DFT results

## CoSi4 (P3121), Fe substituting for Co, 1 in 6
r²SCAN results
substitution energy E_sub: 0.27 eV

## orthorhombic Pd2Bi (Cmc21, no. 36)
HSE03 results
mean density of states in a window of roughly ±0.4 eV centred on E_F: 0.293 states/eV per atom

## cubic Hf3N4 (I-43d), Li substituting for Hf, 1 in 12
BEEF-vdW results
remark: doubtful
substitution energy E_sub: 5.68 eV

## monoclinic CsAlTe2 (C2/c, no. 15), Se(Te) defect, substituted fraction x = 1/24
HSE06 results
lattice parameter a: 8.442 Å
length of lattice vector b: 13.43 Å
unit-cell parameter c: 6.554 Å
average bond length at the dopant site (2 nearest neighbors): 2.396 Å
volume change per atom: -0.599 %

## CrMn2Si (Fm-3m), Cd substituting for Mn, 1 in 16
TM results
remark: doubtful: it includes the strain energy of another functional's geometry
substitution energy E_sub: 3.77 eV

## NpCl3 (P63/m), (0001) surface, 6.3 Å film
HSEsol results
net magnetization: 1.00 Bohr magnetons per atom

## hexagonal Ti4GaSn (P-6m2, no. 187)
PBEsol results
elastic constant C33: 240.4 GPa
elastic constant C44: 61.89 GPa
ν_VRH: 0.279
polycrystalline longitudinal sound velocity: 5.853 km s⁻¹
transverse elastic wave velocity in the polycrystal: 3.243 km s⁻¹
θ_D from the mean sound velocity: 420.8 K

## trigonal TiMo3S7Te (P3m1, no. 156), neutral O(i) defect, 36-atom host supercell
rVV10 results
displacement d_max of the most displaced host atom: 0.579 Å

## ilmenite-type ZnGeO3 (R-3), Co substituting for Zn, 25% Co
PBEsol+DMFT results
highest long-lived on-site d-electron moment in the paramagnetic (PM) phase: 2.881 μB
max. d-shell μ_inst: 2.903 μB

## hexagonal Ti5In3 (P63/mcm, no. 193), neutral N(i) defect, indium-rich, 32 atoms/cell
r2SCAN+SOC results
defect formation energy: -4.36 eV

## monoclinic Ta11Nb (C2/m, no. 12)
LDA results
mean density of states in a window of roughly ±0.4 eV centred on E_F: 1.334 states/eV per atom

## monoclinic NpSe3 (P21/m, no. 11)
rVV10 results
lattice parameter a: 5.710 Å
length of lattice vector b: 4.132 Å
unit-cell parameter c: 9.447 Å
mass density: 7.115 g/cm3
mean nearest-neighbour distance: 2.659 Å
β (conventional cell): 96.97 °
measured: a = 5.592, b = 4.002, c = 9.422 Å (single crystal, 100 K, single-crystal X-ray diffraction, on the paper's own axes)

## TiPt4Au4 (Cm)
OFR2 results
mean density of states in a window of roughly ±0.4 eV centred on E_F: 0.407 states/eV per atom

## tetragonal Cs2TcBr4I2 (I4/mmm, no. 139), neutral V(I) defect, 36-atom host supercell
HSE06 results
remark: doubtful: the run may have ended in a false, metastable or unconverged electronic or spin state
mean density of states in a window of roughly ±0.4 eV centred on E_F: 0.469 states/eV per atom

## Sc6Te3S2 (C2)
r2SCAN+SOC results
mean density of states in a window of roughly ±0.4 eV centred on E_F: 0.612 states/eV per atom

## YZnNiGe2 (I-4m2), La substituting for Y, 1 in 5
BEEF-vdW results
remark: doubtful: it includes the strain energy of another functional's geometry
substitution energy E_sub: -0.23 eV